formula	symmetry	case	measured	functional	remark	result
trigonal Te	P3121	+2.4% uniaxial strain along [1-100]	-	r2SCAN	-	lowest optical phonon at the zone centre (negative if imaginary) 81.04 cm⁻¹
GeBi2S2Te2	-	ultrathin sheet, +1.6% uniaxial strain in its plane, at right angles to a shortest lattice vector	-	PET-OMat-S (machine-learned potential)	-	lowest optical phonon at the zone centre (negative if imaginary) 22.62 cm⁻¹
Sn5Si3	P-43m, #215	-	-	PBE	doubtful	lowest optical phonon at the zone centre (negative if imaginary) 51.24 cm⁻¹
GeSi5	I-4m2, #119	-1.5% biaxial strain in the (001) plane	-	Tersoff (force field)	-	lowest optical phonon at the zone centre (negative if imaginary) 168.0 cm⁻¹
VCr2AlO6	R3	-	-	SevenNet-0+D3(BJ) (machine-learned potential)	not the ground state	lowest optical phonon at the zone centre (negative if imaginary) 188.6 cm⁻¹
Sc4InN5	R-3m	-	-	SevenNet-l3i5+D3(BJ) (machine-learned potential)	-	lowest optical phonon at the zone centre (negative if imaginary) 98.65 cm⁻¹
tetragonal perovskite TiBaO3	-	+1% uniaxial strain along [100]	-	PBEsol	-	lowest optical phonon at the zone centre (negative if imaginary) -176.7 cm⁻¹
Mg5Se4Te	I-4m2	-	-	PET-OMAD-S (machine-learned potential)	-	lowest optical phonon at the zone centre (negative if imaginary) 38.99 cm⁻¹
rhombohedral perovskite AlLaO3	-	-	electronic permittivity 4.51 (perovskite, single crystal, FTIR reflectivity with factorized TO-LO fit)	PBE	-	lowest optical phonon at the zone centre (negative if imaginary) 27.09 cm⁻¹; mean electronic relative permittivity 4.703
GaAlAg2S4	I-4, #82	-	-	PBEsol+D3(BJ)	-	lowest optical phonon at the zone centre (negative if imaginary) 27.25 cm⁻¹
LiNO2	Imm2, #44	-	-	MACE-MPA-0+D3(BJ) (machine-learned potential)	-	lowest optical phonon at the zone centre (negative if imaginary) 154.3 cm⁻¹
AlGa2P3	P3m1, #156	+2.4% biaxial strain in the (0001) plane, other dimensions held	-	PBEsol	-	lowest optical phonon at the zone centre (negative if imaginary) 51.54 cm⁻¹